Computed values

Calculations on Zn2SSe (No. 26) with rev-vdW-DF2 yield a computed bandgap energy of 1.43 eV.
With r2SCAN, we obtain for MoWB8 (Pmmm) (1 + 1 superlattice) an electronic density of states near the Fermi level (within about 0.4 eV) of 0.095 states/eV per atom.
Calculations on Hf2GeSiS2 (P-4m2) with PBEsol yield an atomic volume of 16.5 Å3/atom.
With MACE-MPA-0 (machine-learned potential), we obtain for Na2TaNbO6 (No. 146) a formation enthalpy of -2.70 eV per atom.
Calculations on TiNbCN (P3m1) with PBE yield a computed bandgap energy of 0.00 eV.
With GLLB-SC, we obtain for SrSe2 (No. 139) a m_e* of 0.51 m0.
As measured, HCdOCl (P63mc) has a volume of 14.87 Å³/atom (diffraction). With PBEsol, we obtain for HCdOCl (P63mc) an atomic volume of 14.8 Å3/atom.
With PBE, we obtain for CsRbSn2Br6 (No. 123) (1/1 superlattice) an atomic volume of 40.5 Å3/atom.
With r2SCAN, we obtain for FeCoPt (I4mm) a magnetic moment of 1.71 Bohr magnetons per atom.
Calculations on a two-dimensional structure of PtSe2 (parallel-stacked bilayer, Se on top of Se) with PBE yield an E_vac − E_VBM of 5.20 eV.
With LDA, we obtain for MoWSi4 (No. 123) (1/1 superlattice) an electronic density of states near the Fermi level (within about 0.4 eV) of 0.130 states/eV per atom.
With PBEsol, we obtain for a two-dimensional structure of ZrSeTe (bilayer, 180° twist, Se on top of Te) (remark: doubtful) an E_vac − E_F of 5.00 eV.